DFT results

compound & symmetry & case & theory & volume [Å³/atom] & measured \\
\hline
Al1 Ca2 Ir2 & Immm & - & DFT-PBEsol & 20.1 & - \\
Mo1 Ti1 V2 & Fm-3m & - & MS0 & 14.6 & - \\
O5 Sr1 V2 & Pmmn & - & DFT-PBEsol & 13.0 & - \\
mitrofanovite Pt$_3$Te$_4$ & - & P = 1 GPa & SOGGA & 22.4 & Pt3Te4 (R-3m) at ambient pressure: volume 23.21 Å³/atom (diffraction) \\
Ge1 Si7 Sn6 & Imm2 & - & DFT-PBEsol & 26.0 & - \\
Bi1 P3 Y4 & Pm-3m & - & DFT-PBEsol & 24.1 & - \\
ordered Cd$_{0.6}$Hg$_{0.4}$Se$_{0.4}$Te$_{0.6}$ & Cm & under biaxial strain of -0.8% in the (001) plane & MACE-MPA-0 (machine-learned potential) & 34.1 & - \\
NbRh2 & P63/mmc & - & SevenNet-l3i5 (machine-learned potential) & 15.8 & - \\
Cd4 S3 Te3 Zn2 & P3m1 & - & Stillinger-Weber (force field) & 27.4 & - \\
HfSiO4 & I41/amd & -1% uniaxial strain along [001] & DFT-r2SCAN & 10.6 & unstrained HfSiO4 (I41/amd): volume 10.73 Å³/atom (diffraction) \\
B2 Ga1 N1 Sb2 & P3m1 & - & rMS-RPBEl & 16.6 & - \\
rhombohedral As$_2$Te$_3$ & - & uniaxial strain ε = +2.4% along [0001] & HSE06+D3 & 27.9 & unstrained As2Te3 (C2/m): volume 28.25 Å³/atom (diffraction) \\
B2 IrAl & - & under biaxial strain of -0.75% in the (111) plane & SCAN+rVV10 & 12.8 & - \\
Ca3ScNSb2 & Immm & +1% uniaxial strain along [010] & DFT-HSE06 & 24.4 & - \\
rhombohedral P & - & uniaxial strain ε = +0.5% along [1-100] & r2SCAN+D3(BJ) & 15.5 & unstrained P (Cmce): volume 19.03 Å³/atom (293 K, diffraction) \\
Co1 Ni2 Pd1 & P4/mmm & under biaxial strain of -2% in the (001) plane & DFT-PBEsol & 11.3 & - \\
Cu1 Ga2 Mn1 Rh2 Ti2 & P-4m2 & - & mBEEF & 13.3 & - \\
Ge4 Pb1 Si10 Sn1 & Amm2 & - & DFT-PBEsol & 22.4 & - \\
Nb3W5 & Im-3m & -2.4% biaxial strain in the (001) plane & DFT-r2SCAN & 16.1 & - \\
In3 Ru1 & P4$_2$/mnm & - & DFT-PBEsol & 22.1 & - \\
ordered K$_{0.5}$Na$_{0.5}$NbO$_3$ & Pmm2 & - & SCAN & 13.0 & - \\
Hf3 Ni2 Pd1 & P4/mmm & - & MACE-MPA-0 (machine-learned potential) & 16.9 & - \\
Mn5Os & Amm2 & - & r2SCAN+rVV10 & 11.0 & - \\
Cd2 Pb1 Se4 Sn1 & Pmmm & - & DFT-r2SCAN & 25.6 & - \\